ordered Cd<sub>0.25</sub>Zn<sub>0.75</sub>Se (space group P-4m2), -0.75% biaxial strain in the (110) plane
functional: r²SCAN
theoretical min. direct gap: 1.539 eV
measured: Cd0.25Zn0.75Se (alloy, F-43m): band gap = 2.46 eV (film, 15 K, photoluminescence)

In<sub>4</sub>GaSb<sub>3</sub>As<sub>2</sub> (space group R3m)
functional: PET-MAD-S 1.6 (machine-learned potential)
volume: 31.0 A^3/atom

Cu2Ga2STe3 (space group C2), -1% biaxial strain in the (001) plane
functional: PBEsol
volume: 24.1 A^3/atom

Sc<sub>2</sub>IrCu (space group Fm-3m)
functional: vdW-DF-cx
theoretical band gap E<sub>g</sub>: 0.00 eV

Nb2Ni (space group I4/mcm)
functional: PBEsol
density of states within about 0.2 eV of the Fermi energy: 1.183 states/eV per atom

LaCo<sub>2</sub>Al (space group R-3m)
functional: mBEEF
theoretical band gap E<sub>g</sub>: 0.00 eV

InGa7Se6S2 (space group P3m1), at 1.5 GPa
functional: r2SCAN+D3(BJ)
volume: 23.3 A^3/atom

ordered AlP<sub>0.6</sub>As<sub>0.4</sub> (space group I-4m2)
functional: PET-OMat-S (machine-learned potential)
modulus of rigidity (Hill average): 43.26 GPa
polycrystalline Young's modulus (Hill): 109.0 GPa
elastic constant C<sub>11</sub>: 142.1 GPa
elastic constant C<sub>12</sub>: 29.50 GPa
elastic constant C<sub>13</sub>: 55.70 GPa
elastic constant C<sub>33</sub>: 114.9 GPa

K<sub>2</sub>GeSeTe (space group P2<sub>1</sub>/m)
functional: HSE06
largest normal-mode wavenumber at the simulation cell's Brillouin-zone center: 260.7 cm-1

NaSnS<sub>2</sub> (space group R-3m)
functional: r²SCAN
density: 3.885 g/cm³
average distance from each atom to its closest neighbor: 2.766 angstrom
cell parameter a: 3.872 angstrom
lattice parameter c: 20.33 angstrom
mean bond length between the Sn site and its 6 nearest neighbours: 2.726 angstrom
measured: a = 3.69 Å

RbGaBrCl<sub>2</sub> (space group P1)
functional: PBEsol
static ε<sub>r</sub>: 5.9

Y<sub>2</sub>RuNiZn (space group Imm2), +1% biaxial strain in the (001) plane
functional: PBEsol
theoretical band gap E<sub>g</sub>: 0.00 eV

IrAu<sub>3</sub> (space group Pm-3m)
functional: r2SCAN-L
formation energy: 0.35 eV atom⁻¹

ZrGe<sub>5</sub>O<sub>3</sub> (space group P31m)
functional: PBEsol
formation energy: -0.73 eV atom⁻¹

Rb<sub>2</sub>MgCdF<sub>6</sub> (space group Fm-3m)
functional: PBEsol
formation energy: -2.87 eV atom⁻¹

Zn<sub>3</sub>BN<sub>3</sub> (space group P4/mmm)
functional: LDA
remark: without LO-TO splitting
maximum zone-center phonon frequency (no LO-TO splitting): 1736 cm-1

Sc2SiO5 (space group Cmc21)
functional: HSE06
theoretical band gap E<sub>g</sub>: 5.96 eV

TaCu<sub>3</sub> (space group P4/mmm)
functional: BEEF-vdW
formation energy: 0.10 eV atom⁻¹

ordered Sn<sub>0.125</sub>Si<sub>0.875</sub> (space group Cm)
functional: PET-OMat-S (machine-learned potential)
volume: 22.0 A^3/atom

AuGe (space group P6<sub>3</sub>/mmc)
functional: HSE06
density of states within about 0.2 eV of the Fermi energy: 0.297 states/eV per atom
average v<sub>F</sub>: 12.26 10⁵ m/s

Ga<sub>2</sub>NAs (space group R3m), at 6 GPa
functional: r²SCAN
e-ph resistivity at 300 K (I ∥ ab): 36.94 uOhm cm
phonon resistivity ρ<sub>ph</sub> parallel to c at T = 300 K: 70.75 uOhm cm
EPC constant λ: 0.231
conduction-electron mean free path at 300 K: 15.09 nm

CaCu2SiS4 (space group I-42m)
functional: PBEsol
elastic constant C<sub>13</sub>: 64.51 GPa
elastic constant C<sub>33</sub>: 60.83 GPa
elastic constant C<sub>44</sub>: 24.69 GPa
Poisson's ratio (Voigt–Reuss–Hill average): 0.392
speed of sound (longitudinal, polycrystalline): 5.089 km/s
v<sub>t</sub> (polycrystal): 2.144 km/s

ordered MgS<sub>0.5</sub>Se<sub>0.5</sub> (space group R-3m), +1% biaxial strain in the (0001) plane
functional: r²SCAN
lowest ω<sub>opt</sub>(Γ) (< 0 if imaginary): 133.4 cm-1
mean κ<sub>lat</sub> (T = 300 K): 4.914 W/m-K
κ<sub>lat</sub> ⊥ c at 300 K: 4.929 W/m-K
κ<sub>ph</sub> ∥ c at 300 K: 4.884 W/m-K
orientation-averaged phonon thermal conductivity at 300 K for isotopically pure material: 5.033 W/m-K

CsI<sub>2</sub> (space group C2/m), +2% biaxial strain in the (100) plane, other dimensions held
functional: HSE06
theoretical band gap E<sub>g</sub>: 2.36 eV